{"formula": "trigonal Al2K2O7Sb2", "sg": "#164", "xc": "r2SCAN+D3(BJ)-ATM", "volume [Å³ per atom]": 17, "expt.": "volume 17.00 Å³/atom (293 K, diffraction)"}
{"formula": "monoclinic Bi2MgO6Sn", "sg": "#8", "xc": "GGA-PBE", "lattice constant a [Å]": 6.024, "lattice constant b [Å]": 5.820, "lattice constant c [Å]": 8.256, "density [g/cm³]": 7.544, "mean distance to the nearest neighbour [Å]": 2.049, "β of the conventional cell [°]": 92.27}
{"formula": "trigonal Ag2AuSn", "sg": "#156", "xc": "GGA-PBEsol", "mean Fermi velocity [10⁵ m/s]": 10.18}
{"formula": "Sn3GeSe4", "sg": "Pm", "xc": "optB88-vdW", "volume [Å³ per atom]": 28}
{"formula": "cubic CCo3Li", "sg": "#221", "case": "FM ordering", "xc": "GGA-PBE", "density of states within about 0.2 eV of the Fermi level [states/eV per atom]": 1.010, "spin polarisation near the Fermi level [%]": -80.40, "largest spin moment on one atom [μB]": 0.735}
{"formula": "WCS", "sg": "C2/m", "case": "at 10 GPa", "xc": "GGA-PBE", "volume [Å³ per atom]": 11}
{"formula": "orthorhombic Al2GaN4Y", "sg": "#47", "xc": "HSE03", "calculated smallest direct gap [eV]": 3.103}
{"formula": "rhombohedral BiGeSbSe4", "sg": "#160", "xc": "rev-vdW-DF2", "lattice constant a [Å]": 4.061, "lattice constant c [Å]": 39.24, "density [g/cm³]": 6.394, "mean distance to the nearest neighbour [Å]": 2.812}
{"formula": "trigonal MoO9W2", "sg": "#164", "case": "+2.4% biaxial strain parallel to (0001)", "xc": "GGA-PBE", "strain normal to the (0001) plane [%]": -2.738}
{"formula": "cubic AuHg2Sc", "sg": "#225", "xc": "GGA-PBE", "lowest optical phonon at the zone centre (negative if imaginary) [cm⁻¹]": 75.21}
{"formula": "orthorhombic Fe2Lu3MnSn6", "sg": "#65", "xc": "GGA-PBE", "largest spin moment on one atom [μB]": 2.970}
{"formula": "orthorhombic InLiP3Ta", "sg": "#40", "xc": "PET-MAD-S 1.6 (machine-learned potential)", "remark": "doubtful: it relaxed to a cell whose proportions differ from the given one's by over 8%", "formation energy [eV per atom]": -0.3}